Computed values

[GGA-PBE] Ag2O3 (Fdd2, orthorhombic), under uniaxial strain of -1.5% in the [001] direction: calculated smallest valence-to-conduction band gap at the same k-point = 0.622 eV
[GGA-PBEsol] InGa2AlSb4 (Pmm2, orthorhombic), at 2 GPa: calculated smallest valence-to-conduction band gap at the same k-point = 0.369 eV
[GW (G0W0@PBE)] 3R-MoSSe (R3m, rhombohedral): calculated smallest valence-to-conduction band gap at the same k-point = 2.150 eV
[r2SCAN+D3(BJ)] BiTeI (P6_3mc, hexagonal): calculated smallest valence-to-conduction band gap at the same k-point = 1.547 eV; vs experiment: BiTeI (P-3m1): band gap 0.38 eV
[r2SCAN+D3(BJ)] InGaAl2Se6 (R3, rhombohedral), under uniaxial strain of +1% in the [11-20] direction: calculated smallest valence-to-conduction band gap at the same k-point = 0.896 eV
[DFT-LDA] SnGe3S4 (Pm, monoclinic): calculated smallest valence-to-conduction band gap at the same k-point = 1.099 eV; vs experiment: Ge0.75Sn0.25S (Pnma): smallest direct gap 1.43 eV (nanostructure, diffuse reflectance)
[HSE] InOCl, two-dimensional structure, biaxial in-plane strain ε = -1.2%: calculated smallest valence-to-conduction band gap at the same k-point = 4.290 eV
[HSE06@PBE] Ga3AlN4 (Amm2, orthorhombic): calculated smallest valence-to-conduction band gap at the same k-point = 3.529 eV; vs experiment: Ga3AlN4 (alloy, P63mc): band gap 3.95 eV (film, 106 nm, 300 K, spectroscopic ellipsometry)